Simulation summary

compound & space group & case & theory & ΔEf [eV per atom] & expt. \\
\hline
PdAuIn2 & #164 & - & DFT-r2SCAN & -0.41 & - \\
YNiSi & #62 & - & DFT-r2SCAN & -0.83 & - \\
tetragonal Sr2MgTeO6 & - & - & r2SCAN+rVV10 & -2.64 & - \\
PbO & #63 & - & r2SCAN+rVV10 & -1.22 & PbO (litharge (red), P4/nmm): formation enthalpy -219 kJ/mol (298.15 K) \\
2H-MoTe2 & P63/mmc & no spin & r2SCAN+rVV10 & -0.31 & MoTe2 (P21/m): formation enthalpy -84 kJ/mol (powder, 298.15 K, quoted from O'Hare and Hope) \\
orthorhombic CaTiO3 & #62 & - & PBE0 & -3.30 & formation enthalpy -1660.6 kJ/mol (298 K) \\
Bi3InS6 & R3m & - & HSE06+D3 & -0.46 & - \\
Cs15SrTa8I48 & C2 & - & r2SCAN+rVV10 & -1.14 & - \\
CaLa2B2N4 & #71 & - & r2SCAN+rVV10 & -1.44 & - \\
LiGeTaO5 & #15 & - & DFT-HSE06 & -2.41 & - \\
Ca3Zr2O7 & Cmc21 & - & r2SCAN+rVV10 & -3.56 & - \\
wurtzite GaN & - & - & DFT-r2SCAN & -0.64 & formation enthalpy -0.81 eV/atom (298 K, thermochemical tables) \\
InSiS3 & P1 & - & r2SCAN+rVV10 & -0.71 & - \\
ZrSnTe4 & #10 & - & DFT-r2SCAN & -0.56 & - \\
RbBa2As5 & #36 & - & r2SCAN+rVV10 & -0.91 & - \\
Cs7RbMg4(SeO4)8·24H2O & #1 & - & DFT-r2SCAN & -1.28 & - \\
HfZrOs2 & Fm-3m & - & r2SCAN+rVV10 & -0.69 & - \\
CoPd2Te2 & #72 & - & DFT-r2SCAN & -0.23 & - \\
Ti4ZnN2 & #194 & - & DFT-r2SCAN & -1.22 & - \\
TlAs3O8 & #147 & - & DFT-r2SCAN & -1.22 & - \\
ErPdPb & #189 & - & DFT-r2SCAN & -0.81 & - \\
Rb2Te3 & #62 & - & r2SCAN+rVV10 & -0.87 & - \\
MoAlGe & #43 & - & DFT-r2SCAN & -0.26 & - \\
NaGaGe2O6 & C2/c & - & r2SCAN+rVV10 & -2.01 & - \\